Simulation summary

[HSE06] BiVCl6 (R-3), +2% uniaxial strain along [0001], other dimensions held: calculated band gap = 2.6 eV
[PBEsol] HfPtGe (Pnma), (010) biaxial strain, ε = +1%: calculated band gap = 0.0 eV
[HSE03] Fe₂AgMg₃ (P4/mmm): calculated band gap = 0.0 eV
[PBEsol] HfVO4 (C2/m), +1.6% biaxial strain in the (001) plane: calculated band gap = 0.3 eV
[mBEEF] germanium antimonide (R3m), constrained to the SiSb lattice: calculated band gap = 0.0 eV
[HSE06] Lu4ZrAg5 (P4/mmm), +5.4% shear strain between [001] and [110]: calculated band gap = 0.0 eV
[LDA+U] CoReO₄ (Cmmm): calculated band gap = 0.0 eV
[HSE12s] AuHg₄ (I4/mmm): calculated band gap = 0.0 eV
[GW (G0W0 from HSE06)] Bi₃S₃O₂ (I4/mmm): calculated band gap = 1.0 eV
[HSE12] Li2NiBr5 (Cm), +1.6% biaxial strain in the (010) plane, other dimensions held (remark: doubtful: the step to a band edge, which was taken from another method's bands, may not hold here): calculated band gap = 0.9 eV
[HSE06] Fe₃As₂O₈ (P1̄), (001) biaxial strain, ε = -2%: calculated band gap = 2.4 eV
[WC] Yb3InC (Pm-3m), -1% uniaxial strain along [111]: calculated band gap = 0.0 eV
[HSE06] SrLaAgS₂Se (Cmcm): calculated band gap = 2.6 eV
[r2SCAN] TaNbNi (P4/nmm), constrained to the TaNbPd lattice: calculated band gap = 0.0 eV
[PBEsol] Bi₂SbS₂ (C2/m), (001) biaxial strain, ε = +4.5%: calculated band gap = 0.0 eV
[HSE06] K₂PdS₂ (Pbam): calculated band gap = 2.2 eV
[HSE06] PbHgSe₂ (Amm2), 4 GPa: calculated band gap = 0.0 eV
[HSE06] WTiSi₂C₄ (P3m1), P3m1 ordering, 40% unlike pairs: calculated band gap = 0.0 eV
[r2SCAN+rVV10] Ba2Al2O5 (Immm): calculated band gap = 2.7 eV
[r2SCAN] Mn₃Co₄Ga (Cmmm): calculated band gap = 0.0 eV
[PBEsol] PdNiSn4 (P4/mmm), +2.25% uniaxial strain along [001]: calculated band gap = 0.0 eV
[HSE06] delafossite ScCuO2 (R-3m), +3% biaxial strain in the (11-20) plane: calculated band gap = 3.6 eV [experiment: unstrained ScCuO2 (3-layer polytype, R-3m): optical gap = 3.88 eV (powder, UV-vis absorption spectra)]
[HSE06] CdSnZn₂Te₄ (I4̄), (001) biaxial strain, ε = +0.75%: calculated band gap = 0.9 eV
[r2SCAN+D3(BJ)] In5Ga3Se7S (P3m1): calculated band gap = 0.9 eV